Computed values

| compound | space group | experimental value | theory | result |
|---|---|---|---|---|
| scandium sesquioxide (Sc2O3) | C2/c | Sc2O3 (Ia-3): band gap = 5.9 eV (single crystal) | DFT (PBE) | calculated min. direct gap 4.07 eV |
| GaSeBr | Pnnm | - | r2SCAN+rVV10 | net magnetization 0.00 μB/atom |
| TaCsSe3 | P63mc | - | DFT (r2SCAN) | net magnetization 0.00 μB/atom |
| BiBa2H | R-3m | - | DFT (r2SCAN) | calculated band-gap energy 1.42 eV |
| caesium tin chloride (CsSnCl3) | R3m | CsSnCl3 (cubic perovskite, Pm-3m): band gap = 2.83 eV (powder, 300 K, UV-visible diffuse reflectance) | hybrid DFT (HSE06) | calculated min. direct gap 1.70 eV |
| copper(I) chromite (CuCrO2) | R-3m | - | r2SCAN+U | calculated density 5.62 g/cc; ΔE vs. competing phases -54 meV atom⁻¹ |
| Pb2GeCl6 | P31m | - | r2SCAN+rVV10 | ΔHf -1.26 eV per atom |
| Ni2Mg3Lu12 | I4/mmm | - | DFT (r2SCAN) | maximum local magnetic moment 0.08 Bohr magnetons; net magnetization 0.05 T; magnitude of the spin polarisation P at the Fermi energy 36 %; energy change from FM to the most stable non-FM ordering 13 meV per magnetic atom |
| FeGeSb2 | I-42d | - | DFT (r2SCAN) | ΔHf 0.26 eV per atom |
| CdBiO2I | Amm2 | CdBiO2I (alloy, I4/mmm): band gap = 2.52 eV (nanostructure, optical absorption edge) | an optimally tuned hybrid with spin-orbit coupling | calculated band-gap energy 2.85 eV |
| Pb2BaCl6 | P-3m1 | - | r2SCAN+rVV10 | ΔHf -1.95 eV per atom |
| MgBaTe2 | Pnma | - | DFT (PBE) | volume per atom 37.4 Å³ per atom |